anatase-type ZrO2 ((110) biaxial strain, ε = -1.2%) was studied in DFT (PBEsol), where its volume per atom equals 14.1 A^3/atom. When unstrained ZrO2 (P21/c) is measured, the volume is 11.73 Å³/atom (298 K, diffraction).
BaBO3 in P1, #1 was studied in DFT (PBEsol), where its Debye temperature from elastic constants equals 287.8 K.
Y2O3 in C2/m, #12 was studied in hybrid DFT (HSE06), where its calculated band gap E_g equals 5.75 eV. Experimentally, Y2O3 (Ia-3) has a band gap of 5.6 eV (approximate value).
ZrAs2O6F2 in P-3m1, #164 (at 8 GPa) was studied in PET-OMAD-S+D3(BJ) (machine-learned potential), where its volume per atom equals 11.8 A^3/atom.
ZrSn2Se6 in C2/m was studied in hybrid DFT (HSE06) (remark: doubtful: it includes the strain energy of another functional's geometry), where its formation energy from the elements equals -0.73 eV atom⁻¹.
Within DFT-LDA, Sc8Si3C3 in C2, #5 (remark: doubtful: it includes the strain energy of another functional's geometry) is found to have a formation energy referenced to the I-43d phases of Sc4C3 and Sc4Si3 of 140.6 meV atom⁻¹.
Mn3Sn in P4mm, #99 was studied in DFT (PBEsol), where its net magnetic moment μ equals 0.00 μB per atom.
CdPb3TeSSe2 in Amm2, #38 was studied in SevenNet-0 (machine-learned potential), where its volume per atom equals 30.0 A^3/atom.